crystal	symmetry	case	method	remark	result	observed
Ba2NbSnO6	P4/mmm	-2.25% biaxial strain in the (001) plane	SCAN	-	DOS near EF (about ±0.2 eV) 0.304 states/eV per atom	-
AgAs₂	I4/mcm	-	DFT (LDA)	-	DOS near EF (about ±0.2 eV) 0.382 states/eV per atom	-
Pt6GaAl	P4/mmm	at 1.5 GPa	DFT-PBEsol	-	DOS near EF (about ±0.2 eV) 0.644 states/eV per atom	-
MnSe	P6₃/mmc	under biaxial strain of +1.2% in the (11-20) plane	RPBE	not the ground state	DOS near EF (about ±0.2 eV) 0.670 states/eV per atom; average Fermi velocity 4.085 10⁵ m/s; spin polarisation near the Fermi level 1.95 %; largest local spin magnetic moment μ_spin 3.677 μB	-
LaVO₃	Pm-3m	same cell size and shape as NdVO₃	DFT (LDA)	-	DOS near EF (about ±0.2 eV) 0.507 states/eV per atom	-
Cr₄TiVC₄	C2/m	same cell size and shape as Cr₄HfVC₄	DFT-r2SCAN	-	DOS near EF (about ±0.2 eV) 0.767 states/eV per atom; spin polarisation near the Fermi level 46.04 %; largest local spin magnetic moment μ_spin 1.380 μB	-
RhCoAl₂	P4/mmm	-	DFT-PBEsol	-	DOS near EF (about ±0.2 eV) 0.369 states/eV per atom; average Fermi velocity 3.478 10⁵ m/s; spin polarisation near the Fermi level 20.13 %; largest local spin magnetic moment μ_spin 0.227 μB	-
ZrHf₂C₂Si	P3m1	-	DFT-PBE	-	DOS near EF (about ±0.2 eV) 0.259 states/eV per atom	-
Ta₂Si₃C₅	I-4m2	under biaxial strain of -0.8% in the (001) plane	DFT-PBEsol	-	DOS near EF (about ±0.2 eV) 0.421 states/eV per atom; strain energy per atom 1.477 meV/atom; average in-plane normal stress (+ tensile, − compressive) -2.621 GPa	-
AgSn	P-6m2	-	DFT-PBE	-	DOS near EF (about ±0.2 eV) 0.362 states/eV per atom; average Fermi velocity 11.72 10⁵ m/s	-
GeSnSSe	Amm2	at 6 GPa	WC	-	DOS near EF (about ±0.2 eV) 0.022 states/eV per atom	-
LaNiGa₂	Cmmm	at 9 GPa	DFT-PBEsol	-	DOS near EF (about ±0.2 eV) 0.689 states/eV per atom	-
Ti	Fm-3m	-	DFT-PBE	-	DOS near EF (about ±0.2 eV) 1.734 states/eV per atom; average Fermi velocity 3.348 10⁵ m/s; intraband plasma frequency ωp (isotropic average) 5.735 eV; ρ × λ (directional average) 5.521 10⁻¹⁶ Ω m²	Ti (P63/mmc): plasma energy 2.52 eV (Drude fit by eye to infrared optical constants)
Nb2CSi	Pmmn	at 16 GPa	MS2	-	DOS near EF (about ±0.2 eV) 0.495 states/eV per atom	-
TiMo₆	Fmmm	under biaxial strain of -1.6% in the (010) plane	DFT (LDA)	-	DOS near EF (about ±0.2 eV) 0.690 states/eV per atom	-
fcc Cu	-	-	PW91	-	DOS near EF (about ±0.2 eV) 0.295 states/eV per atom; average Fermi velocity 11.01 10⁵ m/s	-
Ca₂AlSb	Amm2	-	LAK	-	DOS near EF (about ±0.2 eV) 0.539 states/eV per atom; average Fermi velocity 3.330 10⁵ m/s	-
PdNiAu₂Sn₄	P-3m1	under biaxial strain of +2.4% in the (0001) plane	DFT-PBE	-	DOS near EF (about ±0.2 eV) 0.452 states/eV per atom	-
BaScInSi₂	Cmmm	under biaxial strain of +2.4% in the (001) plane	DFT (LDA)	-	DOS near EF (about ±0.2 eV) 0.499 states/eV per atom	-
η-Hf₃N₂	-	-	DFT-PBEsol	-	DOS near EF (about ±0.2 eV) 0.341 states/eV per atom	-
Ni₂GaBi	Pmn2₁	under biaxial strain of +0.8% in the (001) plane	DFT-PBE	-	DOS near EF (about ±0.2 eV) 0.593 states/eV per atom; strain energy per atom 0.585 meV/atom; average in-plane normal stress (+ tensile, − compressive) 0.837 GPa	-
PbSnTe₂	Pmma	under biaxial strain of -1% in the (001) plane	LAK	doubtful	DOS near EF (about ±0.2 eV) 0.069 states/eV per atom	-
body-centered cubic Ta	-	at 20 GPa	r2SCAN+rVV10	-	DOS near EF (about ±0.2 eV) 1.142 states/eV per atom; average Fermi velocity 6.898 10⁵ m/s; intraband plasma frequency ωp (isotropic average) 9.809 eV; ρ × λ (directional average) 3.944 10⁻¹⁶ Ω m²	Ta (Im-3m) at ambient pressure: plasma energy 6.2 eV
Cu₄SSeTe₂	P3m1	-	DFT-PBE	-	DOS near EF (about ±0.2 eV) 0.756 states/eV per atom	-